- BiAlPAs in R3m: r²SCAN volume 27.3 Å³/atom
- NbMo₃ in C2/m, R-3m order: GGA-PBEsol volume 15.8 Å³/atom
- TaMoS₂Te₂ in P6̄m2, +0.8% uniaxial strain along [0001]: vdW-DF-cx volume 21.7 Å³/atom
- GaBNP in P3m1: GGA-PBEsol volume 11.7 Å³/atom
- K2Te in Fm-3m, at 4 GPa: GGA-PBEsol volume 36.8 Å³/atom [measured: K2Te (Fm-3m) at ambient pressure: volume = 45.15 Å³/atom (diffraction)]
- TiSnS₄ in Cmmm: GGA-PBE volume 22.3 Å³/atom
- anatase TiO₂ in I4₁/amd, -2.25% uniaxial strain along [001]: r²SCAN volume 11.3 Å³/atom [measured: unstrained TiO2 (I41/amd): volume = 11.36 Å³/atom (diffraction)]
- LuVCd in I4mm: GGA-PBEsol (remark: not the ground state) volume 20.6 Å³/atom
- PbGeSi₁₄ in P4̄2m: GFN1-xTB (tight binding) volume 23.1 Å³/atom
- AgO₂ in Fd3̄m: PET-OMat-S (machine-learned potential) volume 15.8 Å³/atom
- ZnGeAs₂ in P4̄m2: r²SCAN volume 22.6 Å³/atom [measured: ZnGeAs2 (I-42d): volume = 22.40 Å³/atom (diffraction)]
- YSc2In2N5 in Imm2, -0.5% uniaxial strain along [100]: SevenNet-l3i5 (machine-learned potential) volume 12.8 Å³/atom